Calculations on WRh5 (P-62m) with r²SCAN yield a theoretical band-gap energy of 0.0 eV.
Measurements on BaN2 (C2/c) find a volume of 18.37 Å³/atom (295 K, diffraction). Calculations on BaN2 (C2/c) with GGA-PBEsol yield an atomic volume of 18 Å3/atom.
Calculations on Li2HfZnIn2 (I4mm) with GGA-PBEsol yield an E_form of -0.2 eV/atom.
Calculations on MgScGaS4 (Imma) with PET-OMAD-S (machine-learned potential) (remark: without LO-TO splitting) yield a highest Γ-point phonon frequency of 379 1/cm.
With r2SCAN+SOC, we obtain for CsCuC2 (P4/mmm) (remark: doubtful) a hole eff. mass (directional harmonic avg.) of 0.941 m0.
Calculations on Sr4Mg4Si3Ge (Pm) with DFT-LDA yield an E_form of -0.5 eV/atom.
Calculations on Li2Pb2S3 (C2/m) with LC-ωPBE yield a min. optical phonon freq. at Γ (imag. as negative) of 39.92 1/cm.
With r²SCAN, we obtain for Al2BiSbTe4 (P2/m) (at 1 GPa) an electronic DOS in a window of about ±0.2 eV centered on the Fermi energy of 0.444 states/eV per atom.
Calculations on NbRh2Zn (P4/mmm) (in the unit cell of MoRh2Zn) with HSE yield a theoretical band-gap energy of 0.0 eV.
Calculations on Cu4Sn2S2TeSe3 (P1) with r²SCAN yield a Te–neighbour distance averaged over the 4 closest atoms of 2.609 Å.
Calculations on InCu3O2 (R-3m) (at 15 GPa) with GGA-PBEsol yield an a-axis length of 5.315 Å, a theoretical density of 7.168 g/cm3, an average nearest-neighbor distance of 1.884 Å and a relative change in volume ΔV/V0 of -15.33 %.
Calculations on ZnHfN2 (I-42d) with GGA-PBEsol yield an E_form of -1.0 eV/atom.
With rMS-RPBEl, we obtain for SnPb3Se2Te2 (Fmm2) a mixing enthalpy with respect to Pmm2 Pb2SeTe and Pmm2 Sn2SeTe of 1.547 meV per atom.
With WC, we obtain for Ti4MoWAl6 (C2/m) an electronic DOS in a window of about ±0.4 eV centered on the Fermi energy of 0.625 states/eV per atom.
Calculations on CaAu2AgZn2 (P-3m1) with BEEF-vdW yield an electronic DOS in a window of about ±0.2 eV centered on the Fermi energy of 0.385 states/eV per atom.
Calculations on CdMg3S2Te2 (Pm) (+1.5% biaxial strain in the (001) plane, other dimensions held) with PET-MAD-S 1.6 (machine-learned potential) yield an E_strained − E_unstrained of 3.950 meV per atom and a mean biaxial stress (tension positive) of 1.433 GPa.
With GGA-PBEsol, we obtain for TiTaC (R3m) an E_form of -0.6 eV/atom.
Calculations on TaNbCN (P63mc) with GGA-PBEsol yield an E_form of -0.9 eV/atom.
With GGA-PBEsol, we obtain for ordered Hf0.75Ti0.25C (P4/mmm) a ρ(300 K) of 19 μΩ·cm.
Measurements on Cd0.8Hg0.2Te (alloy, F-43m) find a band gap of 1.05 eV (300 K, optical transmission). Calculations on ordered Cd0.8Hg0.2Te (Imm2) with r²SCAN yield a theoretical band-gap energy of 0.8 eV.
Experimentally, LaGaO3 (R-3c) has a volume of 11.91 Å³/atom (diffraction). With PET-OMat-S (machine-learned potential), we obtain for rhombohedral LaGaO3 (R-3c) an atomic volume of 12 Å3/atom.
Calculations on Cd2Hg2ZnS5 (R3m) ((0001)-plane biaxial strain: -1.5%) with GGA-PBEsol (remark: without LO-TO splitting) yield a highest Γ-point phonon frequency of 327 1/cm.
With GGA-PBEsol, we obtain for CaIn2PbI5Br (P1) a mean electronic dielectric constant ε∞ of 5.317 and a n∞ (orientational average) of 2.306.
In experiments on SrO (Fm-3m), the refractive index is 1.87 (average index). Calculations on rock-salt SrO (Fm-3m) with HSE06+BSE yield an index of refraction n at a wavelength of 589 nm accounting for electron-hole attraction of 2.077.
With WC, we obtain for La2AsTe (P4/mmm) an atomic volume of 31 Å3/atom.
With HSE12, we obtain for ordered Ga0.6In0.4Bi (I-4m2) ((100)-plane biaxial strain: +0.8%) an atomic volume of 35 Å3/atom.
With HSE, we obtain for ordered Ba0.5Ca0.5N2 (C2) ((001)-plane biaxial strain: -3%) an atomic volume of 15 Å3/atom.
With HSE, we obtain for KLiTlTaSe4 (I222) (remark: doubtful) an electron effective mass of 0.88 m0.
Experiment gives unstrained SiO2 (P42/mnm) an optical gap of 8.75 eV (single crystal, 290 K, optical absorption threshold). Calculations on alpha-quartz SiO2 (P3221) (under uniaxial strain of +0.5% in the [0001] direction) with SOGGA11-X yield a theoretical minimum direct band gap of 9.940 eV.
Calculations on ordered Mg0.75Hg0.25O (Cmmm) with GGA-PBEsol (remark: without LO-TO splitting) yield a highest Γ-point phonon frequency of 560 1/cm.
Calculations on CsAuC2 (P42/mmc) with r²SCAN yield a theoretical band-gap energy of 2.1 eV.
Calculations on BeZn4SeTe4 (Imm2) ((100)-plane biaxial strain: +0.5%) with GGA-PBEsol yield a min. optical phonon freq. at Γ (imag. as negative) of 44.18 1/cm, a mean electronic dielectric constant ε∞ of 8.469 and a n∞ (orientational average) of 2.910.